Calculated properties

[r2SCAN+SOC] Ti4Rh (space group R-3m): volume per atom = 15.9 A^3/atom
[PBEsol+U] AuCoS2 (space group R-3m): bulk elastic modulus = 118 GPa
[PET-OMat-S (machine-learned potential)] Co2PtPdSi2 (space group P4mm): lowest Γ-point phonon frequency excluding acoustic modes (imaginary reported as negative) = 94.63 1/cm
[rMS-RPBEl] TaRh (space group P4/mmm, #123): volume per atom = 15.5 A^3/atom
[HSE06] CsTlO₂ (space group R-3m, #166): computed VBM–CBM gap = 2.09 eV
[r2SCAN+rVV10] Co₃PtN (space group Pm-3m, #221), +2% biaxial strain in (001), no Poisson relaxation: near-Fermi-level density of states (DOS, window half-width ≈ 0.2 eV) = 0.756 states/eV per atom, spin polarization around the Fermi energy = -78.82 %, largest on-site spin moment = 1.833 μB
[r2SCAN] A15 V₃Ge, [001]–[110] shear strain: +1.2%: near-Fermi-level density of states (DOS, window half-width ≈ 0.2 eV) = 1.408 states/eV per atom, energy relative to the unstrained structure = 0.217 meV atom⁻¹, shear stress component = 0.528 GPa
[PET-MAD-S 1.6 (machine-learned potential)] AlB2-type YSi₂, uniaxial strain ∥ [0001]: +1.6%: volume per atom = 19.4 A^3/atom; vs measured: unstrained YSi2 (P6/mmm): volume 17.71 Å³/atom (diffraction)
[LAK] MgLaNi₂Si₂ (space group P-3m1, #164): volume per atom = 17.4 A^3/atom
[HSE06] ScFe (space group Pm-3m, #221): near-Fermi-level density of states (DOS, window half-width ≈ 0.4 eV) = 1.018 states/eV per atom, spin polarization around the Fermi energy = -51.57 %, largest on-site spin moment = 3.060 μB
[r2SCAN] Sc3C2 (space group R-3m), on the lattice of Sc3N2: computed VBM–CBM gap = 0.00 eV
[HSE06] Cd₅ZnO₆ (space group P-4m2, #115): volume per atom = 19.0 A^3/atom
[r2SCAN] Cs2SeF2Cl4 (space group I4/mmm), +0.75% uniaxial strain along [110]: avg. transverse strain ε_T = -0.191 %
[PET-OMAD-S (machine-learned potential)] galena (PbS) (space group Fm-3m), -2% biaxial strain in the (111) plane: lowest Γ-point phonon frequency excluding acoustic modes (imaginary reported as negative) = 65.22 1/cm
[HSE06] Sc₆Co₄NiPd (space group I4/mmm, #139): formation energy per atom = -0.61 eV per atom
[WC] MgCdRh₂N₂ (space group P4/mmm, #123): near-Fermi-level density of states (DOS, window half-width ≈ 0.2 eV) = 0.517 states/eV per atom
[HSE06] CaPdF₆ (space group Fm-3m, #225): lowest Γ-point phonon frequency excluding acoustic modes (imaginary reported as negative) = -41.30 1/cm
[vdW-DF-cx] GaAsO₄ (space group Cmmm, #65): computed VBM–CBM gap = 0.65 eV
[MACE-MPA-0 (machine-learned potential)] Y₂Au₂Ga (space group Cmmm, #65): bulk elastic modulus = 72 GPa
[PBEsol] LaInSi₂ (space group P-3m1, #164), biaxial ε_∥ = -4.5%, (11-20) plane: near-Fermi-level density of states (DOS, window half-width ≈ 0.2 eV) = 0.358 states/eV per atom, energy relative to the unstrained structure = 38.19 meV atom⁻¹, average in-plane stress (tensile positive) = -6.082 GPa
[PBEsol+D3(BJ)] La₂Ag₂ZnHgGa₄ (space group C222, #21): near-Fermi-level density of states (DOS, window half-width ≈ 0.4 eV) = 0.415 states/eV per atom
[r2SCAN] LiZrRuP (space group F-43m): average electron effective mass = 3.35 m0
[BEEF-vdW] CsRbK₂I₄ (space group P2/m, #10): lowest Γ-point phonon frequency excluding acoustic modes (imaginary reported as negative) = 25.52 1/cm
[HSE06] ordered Si₀.₅Ge₁.₅C₃ (space group Cm, #8): avg. distance from Si to its 2 NNs = 1.853 Å, avg. distance from Ge to its 2 NNs = 1.964 Å
[SG4] SrCaO2 (space group I41/amd): ⟨ε_∞⟩ = 3.894, direction-averaged n(0) = 1.974, birefringence Δn (n_e − n_o) = 0.000
[PET-OMat-S (machine-learned potential)] Mg₂Sn₃ (space group R-3m, #166), in the Mg₂In₃ lattice (remark: without LO-TO splitting): ω_max(Γ) = 235 1/cm
[r2SCAN+rVV10] SiC (space group P-6m2, #187): unit-cell edge length a = 3.079 Å, lattice parameter c = 6.827 Å, calculated density = 2.376 g/cm^3, average nearest-neighbor distance = 1.778 Å, minimum first-shell distance around C = 1.778 Å, maximum distance from C to its first-shell neighbors = 1.778 Å; vs measured: SiC (hexagonal, P63mc): density 3.2 g/cm³ (300 K)
[HSE06+D3] solid hydrogen peroxide (HO) (space group P4₁2₁2, #92): volume per atom = 7.7 A^3/atom; vs measured: volume 8.24 Å³/atom (diffraction)
[r2SCAN] Cu₂HgSiSSe₃ (space group Cm, #8): volume per atom = 21.6 A^3/atom
[optB88-vdW] RbLi₂CuS₂ (space group I4/mmm, #139) (remark: without LO-TO splitting): ω_max(Γ) = 415 1/cm
[PET-OMat-S (machine-learned potential)] AlB2N3 (space group P63mc), -1.5% biaxial strain in the (0001) plane: energy relative to the unstrained structure = 7.440 meV atom⁻¹, average in-plane stress (tensile positive) = -10.93 GPa
[PBEsol] Ag₂In (space group Fd-3m, #227): volume per atom = 19.4 A^3/atom